DFT results

Calculations on LaTa2Ru3 (P4/mmm) with DFT-PBEsol (remark: without LO-TO splitting) yield a maximum zone-center phonon frequency (no LO-TO splitting) of 221 cm⁻¹.
With SCAN, we obtain for TiNiCoAl (F-43m) (pressure: 8 GPa) a DOS near EF (about ±0.2 eV) of 0.820 states/eV per atom and a Fermi velocity averaged over the Fermi surface of 2.937 10⁵ m/s.
Calculations on AgInSn2 (P4/mmm) (+2.25% shear strain between [100] and [001]) with PET-OMat-S (machine-learned potential) (remark: without LO-TO splitting) yield a maximum zone-center phonon frequency (no LO-TO splitting) of 112 cm⁻¹.
With DFT (r2SCAN), we obtain for InGa2BPN3 (Cm) a mean atomic volume of 13 Å³ per atom.
Calculations on TaIrCoAl (R3m) (under biaxial strain of -3% in the (110) plane, other dimensions fixed) with DFT (r2SCAN) yield a net spin moment of 0.0 μB per atom.
With DFT (r2SCAN), we obtain for SrMgPtGe2 (I-4m2) (under biaxial strain of +2.25% in the (001) plane, other dimensions fixed) an average nearest-neighbour interatomic distance of 2.768 Å, a shortest Pt–neighbor distance in the first coordination shell of 2.651 Å and a longest Pt–neighbour distance in the first coordination sphere of 2.651 Å.
Calculations on wurtzite AlN (P63mc) (-3.6% biaxial strain in the (10-10) plane, other dimensions held) with hybrid DFT (HSE06) yield a calculated band-gap energy of 6.2 eV. As measured, unstrained AlN (wurtzite, P63mc) has a band gap of 6.2 eV (300 K, direct).
Calculations on WMoSi4C6 (P3m1) with LAK (remark: doubtful: it includes the strain energy of another functional's geometry) yield a formation energy from the elements of 0.1 eV/atom.
Calculations on Pb3Ge7 (R3m) with DFT (LDA) yield a mean atomic volume of 26 Å³ per atom.
With BEEF-vdW, we obtain for FeNi7 (Fm-3m) (in the FePd7 lattice) a DOS near EF (about ±0.2 eV) of 1.736 states/eV per atom, a near-EF spin polarization of -81.70 % and a largest local spin magnetic moment μ_spin of 3.206 μ_B.
With PBEsol+DMFT, we obtain for Sc2NiAg (Fm-3m) a largest persistent d-electron local moment in the paramagnet of 0.082 μ_B, a highest instantaneous on-site magnetic moment of the d electrons of 1.015 μ_B and a quasiparticle mass renormalization of 1.108.
Calculations on Hf2GeAs3 (P-4m2) with DFT-PBEsol yield a compression modulus of 124 GPa.
Calculations on ordered Cs0.4Li0.6I (C2/m) (pressure: 6 GPa) with DFT-PBEsol yield a mean atomic volume of 29 Å³ per atom.
With hybrid DFT (HSE06), we obtain for TiOs2Sn (Fm-3m) a formation energy from the elements of -0.5 eV/atom.
With PBEsol+SOC, we obtain for LaScCu2 (Fm-3m) a DOS near EF (about ±0.2 eV) of 0.932 states/eV per atom.
With DFT-PBEsol, we obtain for Fe7Ga (I4/mmm) a compression modulus of 152 GPa.
With PET-OMAD-S (machine-learned potential), we obtain for TaRhPt (Imm2) a mean atomic volume of 15 Å³ per atom.
With DFT-PBEsol, we obtain for NbSnO4 (P213) a DOS near EF (about ±0.4 eV) of 0.203 states/eV per atom.
Calculations on MgCd2ZnSe4 (R3m) with hybrid DFT (HSE06) yield a calculated band-gap energy of 1.8 eV.
Calculations on Cu3Au-type MnNi3 (uniaxial strain ∥ [001]: +1%) with DFT (r2SCAN) yield a lowest zone-center optical phonon frequency (negative if imaginary) of 212.1 cm⁻¹.
Calculations on MgV2O6 (magnesium metavanadate) (C2/m) with DFT (r2SCAN) yield a mean atomic volume of 13 Å³ per atom. When it is measured, the volume is 11.28 Å³/atom (diffraction).
Calculations on Sr3Hf2TiPt6 (Cmmm) with DFT (r2SCAN) yield an average distance between Ti and its 8 nearest neighbours of 2.730 Å.
Calculations on Al2CS (P-4m2) with MACE-MPA-0 (machine-learned potential) yield a compression modulus of 115 GPa.
Calculations on VMnAl2 (F-43m) with DFT-PBEsol (remark: without LO-TO splitting) yield a maximum zone-center phonon frequency (no LO-TO splitting) of 424 cm⁻¹.